Computed values

- Co6P4Y in No. 187: DFT-r2SCAN formation energy per atom -0.69 eV atom⁻¹
- GePdTe4 in No. 10: r²SCAN+rVV10 mass per unit volume 7.47 g/cm^3, energy relative to competing phases 23 meV per atom, cohesive energy 3.26 eV atom⁻¹, Fermi-level density of states 0.42 per eV per atom
- CoFeSi2 in No. 4, (102) surface: DFT-r2SCAN WF 4.63 eV
- Ga3Nb2Ti3 in No. 193: DFT-r2SCAN bulk elastic modulus 141 GPa
- Ru5Tc2W in No. 38: DFT-r2SCAN magnetic moment per atom 0.00 Bohr magnetons per atom
- Cd16Be7RhO24 in P1, (101) surface: DFT-r2SCAN (remark: may be polar) surface energy 0.97 J/m2
- O8SnSr6 in No. 225: DFT-HSE06 theoretical Eg^dir 4.05 eV
- CuHfInPd in No. 216, (110) surface: DFT-r2SCAN WF 4.27 eV
- Bi15CrO48Y16 in No. 1: DFT-HSE06 theoretical electronic band gap 3.94 eV
- HgSSc3 in No. 62, (201) surface: r²SCAN+rVV10 surface energy 1.52 J/m2
- B4HfV in No. 191, dilute Al solute: DFT-r2SCAN dilute heat of solution of Al -0.08 eV, solution enthalpy ΔH_sol of Al at the solid solubility limit 0.11 eV, Al impurity relaxation volume Ω_rel 1.1 Å³
- Pd2Pt3 in I4/mmm: DFT-r2SCAN V/N 15.1 Å^3/atom
- Mo3Si4 in No. 139: DFT-r2SCAN (remark: −1.49 eV on another face) r²SCAN ΔE_ads(S) -2.22 eV
- NSc2 in No. 166: DFT-PBEsol shear modulus 60 GPa, modulus of elasticity in tension 152 GPa
- AlLuO3 perovskite: the study of doping limits (r²SCAN, against HSE06's band edges) n-type Fermi-level limit below EC 2.09 eV, VBM-referenced Fermi energy at the hole-doping limit 0.77 eV
- K2Se3Te in No. 14: DFT-HSE06 theoretical Eg^dir 2.62 eV, theoretical band gap with SOC 2.46 eV
- Sc5Bi4Se in I4/mmm: r²SCAN+rVV10 shear modulus 40 GPa, modulus of elasticity in tension 100 GPa
- Ge16O56Sc15Y in No. 166: DFT-HSE06 theoretical electronic band gap 5.60 eV
- Ba2Br6Cd in No. 14: DFT-r2SCAN mass per unit volume 4.72 g/cm^3, energy relative to competing phases 6 meV per atom, cohesive energy 3.51 eV atom⁻¹
- Au2GeSe4Sr in No. 23: DFT-HSE06 theoretical Eg^dir 1.14 eV, theoretical band gap with SOC 1.11 eV
- Gd2O5Zr in No. 15: DFT-r2SCAN shear modulus 62 GPa, modulus of elasticity in tension 164 GPa
- B32In15Ir32Si in No. 12, (20-1) surface: DFT-r2SCAN surface energy 1.69 J/m2
- zinc-blende SeZn in No. 216, neutral missing zinc atom (v_Zn): r²SCAN+rVV10 change in total cell magnetization due to one vacancy 0.00 Bohr magnetons
- BiInS2 in P21/c, no spin: r²SCAN+rVV10 theoretical Eg^dir 1.09 eV
- Y7ScPd40Sn8 in I4/mmm: DFT-r2SCAN V/N 17.9 Å^3/atom
- Ag2CaO4 in No. 88: r²SCAN+U bulk elastic modulus 111 GPa
- CaPtGa in Pnma: DFT-r2SCAN mass per unit volume 8.52 g/cm^3, energy relative to competing phases -25 meV per atom, cohesive energy 4.52 eV atom⁻¹, Fermi-level density of states 0.55 per eV per atom
- tetradymite-type Sb2SeTe2: DFT-HSE06 theoretical Eg^dir 0.39 eV, theoretical band gap with SOC 0.09 eV [lab value: band gap 0.34 eV (296 K, optical transmission)]
- I2SiTh2 in No. 164: vdW-DF3-opt2 theoretical electronic band gap 0.00 eV
- N5Zr8 in No. 12: DFT-r2SCAN V/N 14.9 Å^3/atom
- Cu8Ni in No. 139, (110) surface, spin-unpolarized: DFT-r2SCAN surface energy 1.75 J/m2
- HfFeSi2 in Immm: DFT-r2SCAN elongation ratio of the Wulff shape 1.1, degree of flatness of the equilibrium particle shape 1.04, percentage of total facet area from the dominant form in the equilibrium morphology 19.3 %, average surface energy γ_avg of the Wulff particle 2.02 J/m2, ΔEf (5 nm particle) -0.356 eV atom⁻¹